Simulation summary

According to r²SCAN, SnZn₂Cs₂Te₄ [C2/m, monoclinic] has a volume of 36.4 Å³/atom.

At the rev-vdW-DF2 level, CdNa₂SiS₃Te [Cm, monoclinic] (remark: doubtful: it includes the strain energy of another functional's geometry) shows a formation energy of -0.83 eV/atom.

At the HSE06 level, TaCs₃Se₂Po₂ [Fmm2, orthorhombic] shows a formation energy of -1.02 eV/atom.

According to PBEsol, AlInEuGe₂ [P3m1, trigonal] (remark: doubtful) has a density of states within about 0.2 eV of the Fermi level of 0.774 states/eV per atom.

At the r²SCAN level, VTi₃CN₃ [Pmm2, orthorhombic] shows a density of states within about 0.2 eV of the Fermi level of 0.430 states/eV per atom.

At the evGW0@PBEsol level, Al₃InN₄ [P3m1, trigonal] shows a calculated smallest direct gap of 2.796 eV.

At the MACE-MPA-0 (machine-learned potential) level, Rh3CuAl2 [P4/mmm] shows a volume of 13.4 Å³/atom.

According to MACE-MPA-0+D3(BJ) (machine-learned potential), CaSrSb₂O₄Cl₂ [Amm2, orthorhombic] has a formation energy of -2.34 eV/atom.

At the vdW-DF-cx level, PdPtHfSc [F4̄3m, cubic] (remark: doubtful: it includes the strain energy of another functional's geometry) shows a formation energy of -0.95 eV/atom.

At the PBEsol level, Zn₃CdMgO₅ [R3m, rhombohedral] shows an electron effective mass of 0.14 m_e.

According to MVS, Al₃InSb₄ [I4̄2m, tetragonal] has a calculated smallest direct gap of 1.898 eV.

At the SevenNet-l3i5 (machine-learned potential) level, Al₂CoLaAg [P4/mmm, tetragonal] shows a formation energy of -0.16 eV/atom.

According to r²SCAN+D3(BJ), Na2MgZrSe4 [P2/m] (remark: doubtful: it includes the strain energy of another functional's geometry) has a formation energy of -1.54 eV/atom.

According to HSE06, MnBa₂H₇ [Cm, monoclinic] (with the lattice vectors of Ba₂ReH₇) (remark: without LO-TO splitting) has a highest zone-center phonon of 1794 cm-1.

According to WC, SnO₂ [C2/m, monoclinic] has a calculated band gap of 1.89 eV. As measured, SnO2 (phase not stated) has a band gap of 3.5 eV (before swift heavy ion irradiation).

At the r²SCANh level, GaInLi₂Te₄ [I4̄, tetragonal] (8 GPa) shows a calculated smallest direct gap of 2.936 eV.

According to PBEsol, Sn₂Ca₄Se₇S [Pm, monoclinic] has a transverse speed of sound in a polycrystal of 2.350 km/s and an elastic Debye temperature of 266.4 K.

According to HSE06, TaKO₃ [R3̄, rhombohedral] has a calculated smallest direct gap of 6.289 eV. In experiments on TaKO3 (Pm-3m), the smallest direct gap is 4.35 eV (single crystal, spectroscopic ellipsometry).

At the PBEsol level, HgMg4Se4Te [Imm2] shows a calculated band gap of 1.23 eV.

According to r²SCAN, Pd₃S₂ [R32, rhombohedral] has a density of states within about 0.2 eV of the Fermi level of 0.362 states/eV per atom, a Drude plasma energy (mean over directions) of 3.223 eV, a Drude plasma energy (in the basal plane) of 3.165 eV, a Drude plasma energy (along c) of 3.334 eV, a resistivity times mean free path, ρλ (mean over directions) of 21.98 10⁻¹⁶ Ω m² and a resistivity times mean free path, ρλ (in the basal plane) of 22.35 10⁻¹⁶ Ω m².

According to r²SCAN, Ag₂Y₂Te [P6̄m2, hexagonal] (with the lattice vectors of Y₂Cu₂Te) (remark: without LO-TO splitting) has a highest zone-center phonon of 333 cm-1.

At the LDA level, WSi [P4/nmm, tetragonal] (+1% uniaxial strain parallel to [100]) shows a lowest optical phonon at the zone centre (negative if imaginary) of 169.9 cm⁻¹.

According to PBEsol, ZrNb2N3 [P-6m2] has a formation energy of -1.49 eV/atom.

At the PBEsol level, TlAcSe₂ [R3̄m, rhombohedral] shows a calculated band gap of 1.64 eV.

At the PBEsol level, TiHf₂GeC₄ [P3m1, trigonal] shows a lowest optical phonon at the zone centre (negative if imaginary) of 55.36 cm⁻¹.

According to LDA, W2N3 [P63/mmc] has a volume of 10.7 Å³/atom.

According to rVV10, Ge₃S₂Se₄ [P3m1, trigonal] has a bulk modulus of 38 GPa.

At the rVV10 level, 1T-SnSe₂ (+2.25% uniaxial strain parallel to [11̄00]) shows an energy relative to the unstrained cell of 3.105 meV/atom and a uniaxial stress, positive in tension of 1.568 GPa.

According to HSE06, Zn2Cd3In2S8 [F222] (remark: doubtful: it includes the strain energy of another functional's geometry) has an energy of mixing from Zn5In2S8 and Cd5In2S8 in the I-4m2 structure of 6.391 meV/atom.

According to PBEsol, Ba3ZnN2O [P4/mmm] has a lowest optical phonon at the zone centre (negative if imaginary) of 40.65 cm⁻¹.

According to EAM (force field), CuCo₃Ti₄ [Pmmm, orthorhombic] has a lowest optical phonon at the zone centre (negative if imaginary) of 23.11 cm⁻¹.

According to r²SCAN+rVV10, Sn₂TiS₄Se₂ [P3̄m1, trigonal] has an elastic constant C13 of 10.89 GPa, an elastic constant C33 of 31.62 GPa, an elastic constant C44 of 9.19 GPa and a Poisson's ratio (Hill average) of 0.238.